crystal	space group	case	functional	remark	result	experiment
ClHLu	-	substitutional O on the H site (OH) in a sheet, on 1 of 8 sublattice sites	DFT-HSE06	doubtful	total spin magnetic moment of the cell 0.500 μB; maximum local spin moment 0.031 μB	-
trigonal As2S6Sn3	P-3, #147	(10-11) facet, film thickness 13.2 Å	DFT-HSE06	-	electron affinity χ 3.31 eV	-
Y2Zn6Ge3	P-62m	(10-10) surface, 12.9 Å film	DFT-PBEsol	-	work function 3.86 eV	-
Sr5Si4	C2/m	-	DFT-r2SCAN	-	closest atom–atom distance 2.471 Å	-
tetragonal CoCu2Pt	I-4m2, #119	-	EAM (force field)	-	K0 171 GPa	-
UNi4In	F-43m	Pb substituting for In, 1 in 4	OFR2	-	DOS within ~0.4 eV of EF 1.211 states/eV per atom; near-EF spin polarization 39.82 %; maximum local spin moment 1.199 μB	-
monoclinic wolframite-type copper tungstate	-	(001) facet, film thickness 7.5 Å	DFT-r2SCAN	not the ground state	maximum local spin moment 0.704 μB	-
triclinic Cd2MgO4Zn	P1, #1	-	MACE-MPA-0 (machine-learned potential)	-	E_form -1.64 eV/atom	-
cubic H6K2Mn	Fm-3m, #225	(110) facet, film thickness 5.7 Å	DFT-HSE06	-	calculated band-gap energy 4.59 eV	-
orthorhombic Sb4Se3Te3	Immm, #71	(010) facet, film thickness 9.1 Å	HSEsol	-	calculated band-gap energy 0.00 eV	bulk Sb2Se1.5Te1.5 (alloy): optical gap 0.09 eV (optical properties)
orthorhombic PdSn	-	(110) facet, film thickness 6.6 Å	DFT-r2SCAN	-	surface energy 1.16 J/m²	-
tetragonal ClHgTl	P4/nmm, #129	(100) facet, film thickness 8.7 Å	DFT-HSE06	doubtful: it includes the strain energy of another functional's geometry	surface energy 0.10 J/m²	-
orthorhombic AgBiBr2S	Cmcm, #63	neutral Bi-on-Ag antisite defect (BiAg), 30-atom supercell	DFT-r2SCAN	doubtful	total spin magnetic moment of the cell 0.500 μB; maximum local spin moment 0.172 μB	-
monoclinic CoGe2Ni7Si2	Pm, #6	substitutional Fe on the Ni site (FeNi) (next to 1 Co, 1 Ge, 7 Ni and 4 Si), on 1 of 14 sublattice sites	optB88-vdW	-	DOS within ~0.4 eV of EF 0.567 states/eV per atom	-
FeRhS4	P21/c	-	DFT-PBEsol	-	average volume per atom 13.7 Å3/atom	-
monoclinic S2SeSn2Te	Pm, #6	-	r2SCAN+D3(BJ)	-	E_form -0.38 eV/atom	-
rhombohedral Bi2FeInO6	R3, #146	neutral Bi-site vacancy (VBi) (site 1 of 2), 30-atom supercell	BLYP	-	total spin magnetic moment of the cell 12 μB; maximum local spin moment 3.528 μB	-
Cu3PSe4	Pmn21	Te substituting for Cu (site 2 of 2), 1 in 12	DFT-r2SCAN	doubtful: the result may have an error that comes from the set-up or the analysis	mean dopant–neighbour distance over the 4 closest atoms 2.796 Å	-
monoclinic Cd2O6WZn	P2_1/c, #14	substitutional In on the Zn site (InZn), on 1 of 4 sublattice sites	DFT-r2SCAN	-	substitutional energy 0.72 eV	-
CuB4O7	Cmcm	Si substituting for B (site 2 of 2), 1 in 16	DFT-r2SCAN	-	total spin magnetic moment of the cell 3 μB; maximum local spin moment 0.600 μB	-
orthorhombic OSiSr3	Pnma, #62	-	DFT-HSE06	-	calculated largest eigenvalue gap in the neighborhood of the Fermi level 0.879 eV; calculated E_LUMO − E_HOMO 0.879 eV	band gap 0.84 eV (powder, diffuse reflectance)
B2 CoGa	Pm-3m	Re substituting for Co, 1 in 16	WC	-	DOS within ~0.4 eV of EF 0.548 states/eV per atom	-
tetragonal Al2CuHf	P4/mmm, #123	substitutional Ti on the Hf site (TiHf), on 1 of 8 sublattice sites	DFT-PBEsol	-	DOS within ~0.4 eV of EF 0.387 states/eV per atom	-
orthorhombic Mo5Pt10Ta	Immm, #71	-	PET-OMAD-S (machine-learned potential)	-	E_form -0.28 eV/atom	-